compound	symmetry	system	functional	remark	calculated direct gap Eg,dir [eV]	experiment
Zr2N2O	No. 11	-	DFT (PBE)	-	1.576	-
TaYO4	No. 115	-	RPBE	-	2.897	TaYO4 (C2/c): optical gap = 5.0 eV (single crystal, absorption edge from Tauc plots of polarized transmittance)
Ga3PAsSb	Imm2	+2.4% uniaxial strain along [001], other dimensions held	HSE06@PBE	-	0.818	-
LiBiCl4	-	sheet, +0.75% biaxial strain in its plane	HSE06@PBE	-	4.053	-
Zr2LaKO6	No. 121	(100) biaxial strain, ε∥ = +4.5%, ε⊥ = 0	DFT (PBEsol)	-	3.393	-
MgSnS2	No. 99	under an applied pressure of 2 GPa	HSE06@PBE	-	1.541	-
cubic TiPbO3	No. 221	-	WC	-	1.578	-
Ga3InO6	No. 8	+1% (010) biaxial strain	HSE06@PBE	-	3.383	In0.5Ga1.5O3 (alloy, monoclinic beta-Ga2O3 type (dominant), C2/m): band gap = 4.55 eV (film)
Cs4InNbBr12	R-3m	-	optB88-vdW	-	0.336	-
Zn4Mg2Se3Te3	No. 156	-	DFT (PBE)	-	0.726	-
orthorhombic MgSiN2	-	(010) biaxial strain, ε∥ = +1%, ε⊥ = 0	DFT (PBE)	-	4.207	MgSiN2 (Pna21): smallest direct gap = 6.35 eV (film, optical transmittance)
PbSnAs2	R3m	-	DFT (PBE)	doubtful: the gap is so narrow that the bands may be crossed or inverted	0.312	-
Zn2MgO3	No. 8	+3.6% (100) biaxial strain	DFT (r2SCAN)	-	1.758	Zn2MgO3 (alloy, P63mc): band gap = 3.99 eV (film, optical transmission)
YSi2TaO8	I-4m2	+1% uniaxial strain along [100]	DFT (PBE)	-	3.453	-
MoWS2Se2	No. 6	+1.5% (001) biaxial strain	HSE06@PBE	-	1.888	MoWS2Se2 (alloy, P63/mmc): optical gap = 1.74 eV (nanostructure, UV-Vis absorbance)
HfGeSi2O8	No. 119	-	DFT (PBEsol)	-	1.590	-
cubic Rb2SiF6	No. 225	+1% uniaxial strain parallel to [001]	hybrid DFT (HSE06)	-	9.097	-
SnMg2SiN4	No. 5	under an applied pressure of 4 GPa	HSE06@PBE	-	3.695	-
Al4Zn3Mg3N8	No. 5	-1.5% uniaxial strain parallel to [010]	HSE06@PBE	-	3.496	-
HfPbLa2O6	No. 148	under an applied pressure of 1.5 GPa	HSE06@PBE	-	3.713	-
W2SeTe3	No. 164	under an applied pressure of 1 GPa	r2SCAN+D3(BJ)	-	0.585	-
Ge2NCl	No. 31	-	HSE06@PBE	-	1.528	-
Ga2InYO6	No. 164	-1.5% (0001) biaxial strain	HSE06@PBE	-	3.818	-
ZnMg2O3	No. 12	-3% (001) biaxial strain	PBE0@PBE	-	5.858	-